Simulation summary

Calculations on CrLaGe3 (P6_3/mmc) with DFT (PBEsol) yield a density of states within about 0.2 eV of the Fermi level of 0.382 states/eV per atom, a spin polarisation near the Fermi level of -43.30 % and a largest spin moment on one atom of 1.477 μB. As measured, CrLaGe3 (P63/mmc) has an ordered moment of 1.22 μB (hexagonal BaNiO3-type, for Cr, neutron diffraction).
Calculations on Pb8Se7Te (C2/m) (+2% biaxial strain in the (100) plane, other dimensions held) with r2SCAN meta-GGA yield a mean distance to the nearest neighbour of 3.132 Å, a shortest distance from Te to its first shell of neighbours of 3.235 Å and a longest distance from Te to its first shell of neighbours of 3.240 Å.
With PBE+D3(BJ), we obtain for Al4Se3S (P3m1) a density of 3.287 g/cm³, a mean distance to the nearest neighbour of 2.420 Å, a lattice constant a of 3.687 Å, a lattice constant c of 16.18 Å and a mean distance from the Al site to its 4 nearest neighbours of 2.456 Å.
Calculations on CdAg7 (Cmmm) (+2% biaxial strain in the (010) plane) with DFT (PBEsol) yield a volume of 17 Å³ per atom.
Calculations on AlGa3P3As (Cm) with DFT-LDA yield a volume of 20 Å³ per atom.
With MACE-MPA-0+D3(BJ) (machine-learned potential), we obtain for ZnMg3Se4 (P3m1) a volume of 25 Å³ per atom.
Calculations on HfV3O8 (Immm) with MACE-MPA-0 (machine-learned potential) yield a bulk modulus of 217 GPa.
With PET-OMat-S (machine-learned potential), we obtain for hcp Sc a shear modulus (Hill average) of 24.59 GPa, a Young's modulus (Hill average) of 63.41 GPa, an elastic constant C11 of 79.28 GPa, an elastic constant C12 of 35.63 GPa, an elastic constant C13 of 33.09 GPa and an elastic constant C33 of 89.85 GPa. In the lab, Sc (P63/mmc) shows a shear modulus of 29.4 GPa (298 K), a Young's modulus of 74.4 GPa (α, 300 K), a C11 of 99.3 GPa (single crystal), a C12 of 39.7 GPa (single crystal), a C13 of 29.4 GPa (hcp, single crystal, 298 K) and a C33 of 106.2 GPa (single crystal, 300 K).
Calculations on NiIr5 (P-6m2) with DFT (PBEsol) yield a density of 20.79 g/cm³, a mean distance to the nearest neighbour of 2.628 Å, a lattice constant a of 2.705 Å, a lattice constant c of 12.85 Å and a mean distance from the Ir site to its 12 nearest neighbours of 2.687 Å.
With r2SCAN meta-GGA, we obtain for SnZrPb2O6 (Pmm2) (+1.5% uniaxial strain along [100]) an energy relative to the unstrained cell of 1.938 meV/atom and a uniaxial stress, positive in tension of 3.078 GPa.
With PBE0@PBE, we obtain for PtHfS4 (P2/m) (-3.6% biaxial strain in the (100) plane) a calculated smallest direct gap of 2.171 eV.
Calculations on SbVTe4 (P-6m2) with DFT-LDA yield a magnetic moment of 0.1 μB per atom.